Computed values

NbBiCs4I12 [R-3m, rhombohedral] / GGA-PBE / ΔEf: -1.10 eV per atom
NiCO3 [R-3c], spins alternating (10-10) planes / r²SCAN / crystallographic density Dx: 4.420 g/cm3 / average nearest-neighbor distance: 1.444 Å; vs measured: NiCO3 (gaspeite, R-3c): density = 4.388 g/cm³
wurtzite InSb [P63mc], started as Cmc21 / GGA-PBE / crystallographic density Dx: 5.377 g/cm3 / average nearest-neighbor distance: 2.871 Å / cell parameter a: 4.681 Å / unit cell dimension c: 7.699 Å / shortest interatomic distance involving In: 2.871 Å; vs measured: InSb (F-43m): density = 5.775 g/cm³ (298 K); InSb (P63mc): a = 4.571, c = 7.522 Å (nanostructure, X-ray diffraction)
alpha-In2CdSe4, +1% biaxial strain in the (001) plane / MACE-MPA-0 (machine-learned potential) / E(ε) − E(0): 0.761 meV/atom / mean biaxial stress (tension positive): 0.395 GPa
Sn5C3Ge2 [Imm2, orthorhombic] / GGA-PBE / atomic volume: 20.9 A^3/atom
Ti2CaO5 [Cmcm, orthorhombic] / DFT-LDA / atomic volume: 14.2 A^3/atom
SnBaAu2O4 [P-3m1, trigonal] / MACE-MPA-0 (machine-learned potential) / lowest optical phonon frequency at Γ (imaginary shown as negative): 29.78 cm^-1
ordered Sn1.5Ge0.5C [P3m1, trigonal] / PET-OMAD-S (machine-learned potential) / atomic volume: 19.6 A^3/atom